DFT results

When SnSSe (alloy, P-3m1) is measured, the band gap is 1.59 eV (nanostructure, diffuse reflectance). PBE0@PBE predicts that a free-standing 2D crystal of SnSSe (space group #156) (4 ML) has a calculated band gap of 2.0 eV.